Computed values

WS2 (P-62c) | vdW-DF3-opt2 | total magnetic moment per atom 0.00 μ_B/atom
rhombohedral Nb$_{8}$PbCa$_{7}$F$_{48}$ (R3m, no. 160) | r2SCAN meta-GGA | V/N 19.0 A^3/atom
monoclinic SbAsTe$_{3}$ (C2/m, no. 12) | HSE06+D3 | calculated smallest valence-to-conduction band separation at the same k-point 0.55 eV | density 6.71 g cm⁻³ | energy relative to the most stable decomposition products 22 meV atom⁻¹
CsIr2Al9 (P6/mmm) | r2SCAN meta-GGA | V/N 19.8 A^3/atom
triclinic V$_{4}$Al$_{3}$NiO$_{16}$ (P$\bar{1}$, no. 2) | r2SCAN+U | density 3.82 g cm⁻³ | energy relative to the most stable decomposition products 47 meV atom⁻¹
Mo2Sb2O11 (P-1) | r2SCAN meta-GGA | calculated VBM–CBM gap 1.74 eV
tetragonal Nb$_{19}$CsSb$_{5}$Te$_{4}$ (P4mm, no. 99) | r2SCAN+rVV10 | density 6.91 g cm⁻³ | energy relative to the most stable decomposition products 227 meV atom⁻¹ | crystal binding energy relative to isolated atoms 5.54 eV per atom | DOS(E$_{F}$) 0.68 per eV per atom
hcp Mg (P6$_{3}$/mmc, no. 194) | r2SCAN meta-GGA | density 1.79 g cm⁻³ | crystal binding energy relative to isolated atoms 1.71 eV per atom | DOS(E$_{F}$) 0.365 per eV per atom; vs measured: density 1.74 g/cm³ (HCP, 298 K), cohesive energy 35.6 kcal/mol (hcp, heat of sublimation)
trigonal BaNa$_{2}$O$_{2}$ (P$\bar{3}$m1, no. 164) | r2SCAN meta-GGA | modulus of elasticity in shear 36 GPa | Young's modulus E 90 GPa
sarcopside Fe$_{3}$P$_{2}$O$_{8}$ | r2SCAN+U | formation enthalpy -2.16 eV per atom
BeSnP2 (I-42d) | r2SCAN meta-GGA | density 3.96 g cm⁻³ | energy relative to the most stable decomposition products 4 meV atom⁻¹ | crystal binding energy relative to isolated atoms 3.75 eV per atom
tetragonal WBaS$_{4}$ (I4$_{1}$/acd, no. 142) | r2SCAN+rVV10 | V/N 30.5 A^3/atom
CuPt-ordered Ga$_{2}$SbAs(11$\bar{2}$0) surface | r2SCAN+rVV10 | surface formation energy 0.68 J m-2
hexagonal IrSb(10$\bar{1}$0) surface (P6$_{3}$/mmc, no. 194) | r2SCAN meta-GGA | surface formation energy 0.97 J m-2
DyGaO3 (Pnma), Zn on Ga's site | r2SCAN, against HSE06's band edges (remark: 4f levels left out) | energy of the defect's acceptor level (E$_{VBM}$ = 0) 1.50 eV | energy separation between the deepest defect level and the nearest band edge 1.50 eV
rhombohedral FeIrB$_{2}$O$_{6}$ (R$\bar{3}$, no. 148) | r2SCAN+U | density 6.64 g cm⁻³ | energy relative to the most stable decomposition products 56 meV atom⁻¹
rhombohedral SnCaNaSbO$_{6}$ (R$\bar{3}$, no. 148) | r2SCAN meta-GGA | density 5.05 g cm⁻³ | crystal binding energy relative to isolated atoms 4.73 eV per atom
rhombohedral Ag$_{4}$SbTe (R3m, no. 160) | r2SCAN+rVV10 | modulus of elasticity in shear 8 GPa | Young's modulus E 23 GPa
tetragonal Al$_{3}$Gd$_{2}$NaSi$_{2}$O$_{12}$ (I4$_{1}$/acd, no. 142) | r2SCAN meta-GGA | V/N 10.7 A^3/atom
orthorhombic PbZr$_{6}$Ba (Cmcm, no. 63) | DFT (PBEsol) | modulus of elasticity in shear 23 GPa | Young's modulus E 61 GPa
orthorhombic GaTeI (Pnnm, no. 58) | r2SCAN meta-GGA | density 4.75 g cm⁻³ | energy relative to the most stable decomposition products -30 meV atom⁻¹ | crystal binding energy relative to isolated atoms 2.63 eV per atom; vs measured: GaTeI (phase not stated): density 4.75 g/cm³
MoZn3In8Sn4Sb15Se (Cm), (30-1) surface | r2SCAN+rVV10 | surface formation energy 0.58 J m-2
tetragonal Al$_{2}$Ir$_{5}$NiSc$_{6}$CsTe$_{2}$ (P$\bar{4}$m2, no. 115) | r2SCAN meta-GGA | surface energy of the most stable facet and termination 0.26 J m-2 | work function of the most stable termination of the lowest-energy surface 1.20 eV
InCl (Pm-3m) | r2SCAN+rVV10 | V/N 26.8 A^3/atom; vs measured: InCl (P213): volume 29.56 Å³/atom (diffraction)